According to r²SCAN+U, Mn2V3O8 in R-3 has a mass density of 4.36 g/cc and an energy above the convex hull of competing phases of 85 meV atom⁻¹.

According to r2SCAN meta-GGA, InOsTcO6 in P-421m has a min(E_non-FM) − EFM of -155 meV per magnetic atom.

At the r2SCAN meta-GGA level, C2TiV in R-3m shows a K0 of 293 GPa.

According to r2SCAN meta-GGA, FeMn3Sb4 in P-3m1 has a largest atomic magnetic moment of 3.92 μ_B, a net magnetization of 0.97 T, an absolute value of the spin polarization at EF of 40 % and a min(E_non-FM) − EFM of 47 meV per magnetic atom.

According to r²SCAN+U, Fe2O6TiV in P1 has a mass density of 4.86 g/cc and an energy above the convex hull of competing phases of 18 meV atom⁻¹.

According to DFT-LDA, Th6PaRu3 in P63mc has a net spin moment of 0.00 μ_B/atom.

According to r2SCAN meta-GGA, C2InTi3 in P6_3/mmc has a theoretical bandgap energy of 0.00 eV.

At the r2SCAN meta-GGA level, MgMn2Pd4Sb in P4/mmm shows a mass density of 8.86 g/cc, an atomisation energy per atom of 3.91 eV/atom and an electronic DOS g(EF) of 0.30 per eV per atom.

At the HSE06 hybrid DFT level, Ba2O8SrV2 in R3m shows a theoretical bandgap energy of 5.35 eV.

At the r²SCAN+rVV10 level, β-HgO2 shows a formation energy of -0.02 eV/atom.

According to r²SCAN+U+rVV10, Br6CsMnV in P3m1 has a cell volume per atom of 34.3 Å^3/atom.

At the r²SCAN+D3 level, Ca4SbI5 in Cmmm shows a formation energy of -1.71 eV/atom.

According to r2SCAN meta-GGA, hexagonal O3W in P6/mmm has a mass density of 6.45 g/cc, an energy above the convex hull of competing phases of 48 meV atom⁻¹ and an atomisation energy per atom of 6.39 eV/atom. As measured, O3W (P21/c) has a density of 7.16 g/cm³ (crystalline, approximate) and a cohesive energy of 2439.8 kJ/mol (enthalpy of atomisation at 298.15 K).

According to the learned potential PET-MAD, at its own relaxed structure and not DFT's, Al2BeO4 in Fd-3m has a V0 (MLIP-relaxed structure) of 8.12 Å^3/atom, a formation energy ΔEf with structures relaxed and evaluated by a machine-learned interatomic potential of -3.184 eV/atom and a MLIP energy above competing phases (MLIP-relaxed structures) of 52 meV atom⁻¹. In experiments on Al2BeO4 (Pnma), the volume is 8.14 Å³/atom (diffraction) and the formation enthalpy is -2301 kJ/mol, or -3.407 eV/atom (298 K, Kubaschewski's thermochemical tables).

At the r²SCAN+rVV10 level, CCl2W2 in P-3m1 shows a mass density of 9.01 g/cc, an energy above the convex hull of competing phases of 309 meV atom⁻¹ and an atomisation energy per atom of 5.77 eV/atom.

At the r²SCAN+U level, O8V7 in Amm2 shows a largest atomic magnetic moment of 2.18 μ_B, a net magnetization of 0.00 T and a min(E_non-FM) − EFM of -219 meV per magnetic atom.

At the r2SCAN meta-GGA level, Ca2MgP2 in Pmmn shows a formation energy of -1.18 eV/atom.

At the r²SCAN+rVV10 level, CuI2K in C2/m shows a cell volume per atom of 37.1 Å^3/atom.

According to HSE06 hybrid DFT, KNaSn2Sr3 in R3m has a theoretical lowest direct bandgap of 0.96 eV.

At the r²SCAN+U level, BaCoO6Te2 in P2_1 shows a mass density of 5.48 g/cc.

At the r²SCAN+rVV10 level, HORb in Cmc2_1 shows a mass density of 3.73 g/cc, an energy above the convex hull of competing phases of -195 meV atom⁻¹ and an atomisation energy per atom of 3.46 eV/atom. Measurements on HORb (P21/m) find a density of 3.203 g/cm³ (284 K).

At the PBEsol, Reuss's bound at 300 K level, Ba2ClF3 in P4/nmm shows a BR (300 K, PBEsol) of 49 GPa.

According to GGA-PBE, B2 HgLi has a formation energy of -0.39 eV/atom. In experiments on HgLi (Pm-3m), the formation enthalpy is -87 kJ/mol (291 K, thermochemical data quoted from Bichowsky and Rossini).

According to r²SCAN+rVV10, AsCsZn in P6_3/mmc has a cell volume per atom of 30.1 Å^3/atom.

According to GGA-PBE, AgF4In in I-4m2 has a mass density of 4.32 g/cc, an energy above the convex hull of competing phases of 7 meV atom⁻¹ and an atomisation energy per atom of 3.56 eV/atom.

At the HSE06 hybrid DFT level, Li5S4Sb in R-3m shows a theoretical lowest direct bandgap of 1.90 eV.

According to HSE06 hybrid DFT, Sr2HfZrO6 in Fm-3m has a net spin moment of 0.00 μ_B/atom.

According to r²SCAN+rVV10, MnPS3 in C2/m has a mass density of 2.96 g/cc, an energy above the convex hull of competing phases of -89 meV atom⁻¹ and an atomisation energy per atom of 3.92 eV/atom.

According to r2SCAN meta-GGA, Cr2ORbS2 in Pmma has a largest atomic magnetic moment of 2.77 μ_B, a net magnetization of 0.00 T, an absolute value of the spin polarization at EF of 0.0 % and a min(E_non-FM) − EFM of -113 meV per magnetic atom.

At the rev-vdW-DF2 level, AuKO2 in Pmmm shows a cell volume per atom of 15.9 Å^3/atom. Experimentally, AuKO2 (Pmmm) has a volume of 15.75 Å³/atom (diffraction).

According to HSE06 hybrid DFT, AlO6TaTi in P4_2nm has a theoretical bandgap energy of 3.74 eV.

According to r2SCAN meta-GGA, Ag2F13Rb2 in C2 has a theoretical bandgap energy of 1.96 eV.